How well do first-principles methods describe ZrSnS3 (Pnma)?

Highest zone-center phonon (calculated without LO-TO splitting): measured: 331.5 cm⁻¹ (single crystal, 5 K, Raman) | calculated: HSE06 340 cm⁻¹; r2SCAN+D3 338 cm⁻¹; PBE 319 cm⁻¹; PET-OMat, harmonic, on a structure that the potential relaxed and DFT didn't 319 cm⁻¹; rVV10 319 cm⁻¹; PBE0 342 cm⁻¹; HSE06+D3 356 cm⁻¹; vdW-DF-cx 334 cm⁻¹; HSEsol 347 cm⁻¹; LDA 336 cm⁻¹; r2SCAN+D4 336 cm⁻¹; PBE+D3 334 cm⁻¹; PBEsol 331 cm⁻¹; r2SCAN 332 cm⁻¹